First-principles data

Compound, Symmetry, System, lab value, Method, Remark, Result
intermetallic IrAgCu₂Ga₄, P3m1, -, -, mBEEF, -, density of states within about 0.2 eV of the Fermi level 0.220 states/eV per atom
intermetallic LiPt₂, Fd-3m, -, -, OFR2, doubtful, density of states within about 0.2 eV of the Fermi level 0.380 states/eV per atom
Hf₂NbSe₂Te₄, P3m1, +1.5% biaxial strain parallel to (0001), -, revTPSS, -, density of states within about 0.2 eV of the Fermi level 0.413 states/eV per atom
L12 PdCu3, Pm-3m, -2% uniaxial strain along [111], -, vdW-DF2, -, "density of states within about 0.2 eV of the Fermi level 0.359 states/eV per atom; mean Fermi velocity 7.187 10⁵ m/s; energy relative to the unstrained cell 2.308 meV/atom; uniaxial stress, positive in tension -2.553 GPa"
intermetallic Nb₃Pd₄, I4/mmm, -, -, PBEsol, -, density of states within about 0.2 eV of the Fermi level 0.840 states/eV per atom
cadmium gallium bismuth selenide CdGaBiSe, R3m, -, -, LDA, -, density of states within about 0.2 eV of the Fermi level 0.042 states/eV per atom
strontium calcium yttrium telluride SrCa₂YTe₄, P2/m, -, -, AM05, -, density of states within about 0.2 eV of the Fermi level 0.313 states/eV per atom
LiAg3, Pm-3m, -, -, WC, doubtful, density of states within about 0.2 eV of the Fermi level 0.274 states/eV per atom
intermetallic Mn₂Co₂Ni₃, Cmmm, -, -, r2SCAN, not the ground state, density of states within about 0.2 eV of the Fermi level 0.557 states/eV per atom; spin polarisation near the Fermi level -45.94 %; largest spin moment on one atom 3.623 μB
UAg2, Cmcm, -, -, PBEsol+SOC, -, "density of states within about 0.2 eV of the Fermi level 2.306 states/eV per atom; largest spin moment on one atom 2.348 μB; largest orbital moment on one atom, in size 2.849 μB"
CoNi2Zn, P4mm, -, -, HSE06, -, density of states within about 0.2 eV of the Fermi level 0.281 states/eV per atom; spin polarisation near the Fermi level -17.45 %; largest spin moment on one atom 2.228 μB
intermetallic Y₄PdAu₂Zn, R-3m, +2% strain applied along the [11-20] axis, -, r²SCAN+SOC, -, density of states within about 0.2 eV of the Fermi level 0.525 states/eV per atom
intermetallic Cu₈Co, I4/mmm, -, -, r2SCAN, -, density of states within about 0.2 eV of the Fermi level 0.363 states/eV per atom; spin polarisation near the Fermi level -18.94 %; largest spin moment on one atom 1.880 μB
intermetallic Yb₂AgAuIn₄, Amm2, "ε = +3% along [010], all other strain components zero", -, LDA, -, density of states within about 0.2 eV of the Fermi level 0.349 states/eV per atom
β-WB, Cmcm, +1.2% biaxial strain in the (001) plane, -, r2SCAN, -, "density of states within about 0.2 eV of the Fermi level 0.397 states/eV per atom; mean Fermi velocity 6.676 10⁵ m/s; energy relative to the unstrained cell 5.872 meV/atom; mean in-plane stress, positive in tension 7.095 GPa"
intermetallic Hf₂NbMo₃, R-3m, +2% biaxial strain parallel to (0001), -, GW (G0W0 from PBEsol), -, density of states within about 0.2 eV of the Fermi level 0.519 states/eV per atom
tantalum vanadium molybdenum oxide TaV₂MoO₆, R3, -, -, PBEsol+U, -, density of states within about 0.2 eV of the Fermi level 0.208 states/eV per atom; spin polarisation near the Fermi level -94.64 %; largest spin moment on one atom 1.826 μB
intermetallic CuTi₄Al₅, P4/mmm, under +0.75% shear between [001] and [110], -, PBEsol, -, density of states within about 0.2 eV of the Fermi level 0.741 states/eV per atom; energy relative to the unstrained cell 0.316 meV/atom; shear stress 0.887 GPa
FePt4Zn, P4/mmm, "-4.5% biaxial strain in the (001) plane, other dimensions held", -, AM05, -, density of states within about 0.2 eV of the Fermi level 0.611 states/eV per atom; spin polarisation near the Fermi level -1.18 %; largest spin moment on one atom 2.688 μB
Ti₂ReIr₂CoAl₂, P-4m2, -, -, LDA (VWN), -, density of states within about 0.2 eV of the Fermi level 0.310 states/eV per atom; largest spin moment on one atom 0.000 μB
Mg₂Be₂S₃Te, Pmmm, -, -, r²SCAN+rVV10, -, density of states within about 0.2 eV of the Fermi level 0.087 states/eV per atom
hafnium zirconium platinum antimonide Hf₃Zr₃PtSb₂, P-62m, -, -, MS0, -, density of states within about 0.2 eV of the Fermi level 0.595 states/eV per atom
intermetallic ZrPd₂Cu, I4/mmm, -, -, MS2, -, density of states within about 0.2 eV of the Fermi level 0.392 states/eV per atom; mean Fermi velocity 5.168 10⁵ m/s
orthorhombic NiGe, -, +2% biaxial strain parallel to (001), -, TPSS, -, density of states within about 0.2 eV of the Fermi level 0.279 states/eV per atom
intermetallic Hf₅Zn₄Al, P4/mmm, -, -, PBEsol, doubtful, density of states within about 0.2 eV of the Fermi level 0.416 states/eV per atom
intermetallic Mn₃Sn, Fm-3m, -1.5% strain applied along the [001] axis, "unstrained Mn3Sn (P63/mmc): ordered moment 2.54 μB (single crystal, for Mn, single-crystal neutron diffraction at 300 K)", PBEsol, not the ground state, density of states within about 0.2 eV of the Fermi level 1.260 states/eV per atom; mean Fermi velocity 1.492 10⁵ m/s; spin polarisation near the Fermi level 23.45 %; largest spin moment on one atom 2.547 μB; magnetocrystalline anisotropy (positive for an easy axis) -0.064 meV/atom; magnetocrystalline anisotropy per volume (positive for an easy axis) -0.754 MJ/m³
intermetallic HfZrCo₂Zn₂, Amm2, under +4.5% shear between [010] and [100], -, LDA, -, density of states within about 0.2 eV of the Fermi level 0.573 states/eV per atom
SnGeSi, P-3m1, -, -, HSE06, -, density of states within about 0.2 eV of the Fermi level 0.116 states/eV per atom
intermetallic Nb₆MnMg, Pm-3, "ε = -2.4% along [111], all other strain components zero", -, r²SCAN+SOC, -, "density of states within about 0.2 eV of the Fermi level 0.675 states/eV per atom; energy relative to the unstrained cell 6.690 meV/atom; uniaxial stress, positive in tension -5.256 GPa"
Ga₃AlN₂As₂, Pm, -, -, PBEsol, -, density of states within about 0.2 eV of the Fermi level 0.050 states/eV per atom
ordered Sr₀.₅Ca₀.₅N₂, C2, -, -, PBEsol, -, density of states within about 0.2 eV of the Fermi level 0.426 states/eV per atom
titanium germanide TiGe₂, I4/mmm, -, -, PBEsol, -, density of states within about 0.2 eV of the Fermi level 0.912 states/eV per atom; mean Fermi velocity 4.255 10⁵ m/s